Simulation summary

wurtzite GaP (P6_3mc), +1.6% [11-20] uniaxial strain by r²SCAN → V/N 20.4 Å³ per atom [observed: unstrained GaP (F-43m): volume 20.24 Å³/atom (diffraction)]
CsRb2InI6 (R3), on the lattice of CsRb2YI6 by r²SCAN → lowest zone-center optical phonon frequency (negative if imaginary) 24.66 cm-1, average high-frequency dielectric constant 2.979, mean long-wavelength refractive index 1.726
VTaCB (P-6m2), on the lattice of VTaCN by r²SCAN → ⟨d_NN⟩ 2.041 Å, average nearest-neighbor distance at the 5-coordinate B site 2.079 Å
Sr2Sn (Fm-3m) by GGA-PBEsol → CBM effective mass 0.49 m_e
AuSi (Immm) by MS-PBEl → E_f 0.06 eV/atom
Hf2TaZr3N6 (R32) by SevenNet-l3i5 (machine-learned potential) → elastic stiffness coefficient c44 125.4 GPa, Poisson's ratio (Voigt–Reuss–Hill average) 0.292, speed of sound (longitudinal, polycrystalline) 6.545 km s⁻¹, transverse elastic wave velocity in the polycrystal 3.550 km s⁻¹, elastic Debye temperature θ_D 518.9 K
In4NPAs2 (I-4) by GFN1-xTB (tight binding) → bulk modulus 60 GPa
Mg2InSc3Cu6 (Immm) by optB88-vdW → D(E) averaged from about 0.4 eV below to about 0.4 eV above E_F 0.578 states/eV per atom
Li6NO5I (F-43m) by LDA → hole effective mass (harmonic mean over directions) 2.519 m_e
SrMgBiH (P4/nmm) by SevenNet-l3i5 (machine-learned potential) → bulk modulus 27 GPa
AlPS3Se (P1) by GGA-PBEsol → lowest zone-center optical phonon frequency (negative if imaginary) 76.12 cm-1, average high-frequency dielectric constant 5.876, mean long-wavelength refractive index 2.424
KNaAg2C4N4 (P2/m), at 6 GPa by HSE → lowest zone-center optical phonon frequency (negative if imaginary) 31.37 cm-1
LaPbO2Br (I4mm) by DD-r2SCANH → computed electronic band gap 4.79 eV
Al5AsSb4 (R3m) by PET-MAD-S 1.6 (machine-learned potential) → elastic stiffness coefficient c44 25.86 GPa, Poisson's ratio (Voigt–Reuss–Hill average) 0.272, hardness (Vickers, empirical estimate) 4.354 GPa, speed of sound (longitudinal, polycrystalline) 4.734 km s⁻¹, transverse elastic wave velocity in the polycrystal 2.650 km s⁻¹, elastic Debye temperature θ_D 288.6 K
monoclinic HfO2, -3.6% [100] uniaxial strain by GGA-PBEsol (remark: without LO-TO splitting) → maximum zone-center phonon frequency (no LO-TO splitting) 776 cm-1 [observed: unstrained HfO2 (P21/c): highest zone-centre phonon 773 cm⁻¹ (Raman scattering)]
HfAuLi2 (F-43m), keeping the HfAuZn2 lattice by HSE (remark: without LO-TO splitting) → maximum zone-center phonon frequency (no LO-TO splitting) 390 cm-1
Be2SnPbSb4 (I-4) by HSEsol → computed electronic band gap 0.00 eV
ZnNi (R-3m) by PBEsol+SOC → computed electronic band gap 0.00 eV
SnPbSe4O12 (P-1) by r²SCAN → hole effective mass (harmonic mean over directions) 2.958 m_e, ω_max(Γ) of the simulation cell 862.4 cm-1, mixing enthalpy with respect to P21/c SnSe2O6 and P21/c PbSe2O6 -0.270 meV/atom
Li2In2Se3Te (C2) by r²SCAN → V/N 28.0 Å³ per atom
Ba4OSe3 (R-3m) by SevenNet-l3i5 (machine-learned potential) → lowest zone-center optical phonon frequency (negative if imaginary) -102.1 cm-1
ZrNb5 (C2/m) by PET-MAD-S 1.6 (machine-learned potential) → lowest zone-center optical phonon frequency (negative if imaginary) 113.0 cm-1
Mg3NSb (Pm-3m), at p = 4 GPa by GW (G₀W₀@PBE) → computed electronic band gap 1.40 eV [observed: Mg3NSb (Pm-3m): smallest direct gap 1.3 eV (film, 295 K, optical absorption onset)]
ZrZnAl2 (P4/mmm) by LDA → D(E) averaged from about 0.2 eV below to about 0.2 eV above E_F 0.243 states/eV per atom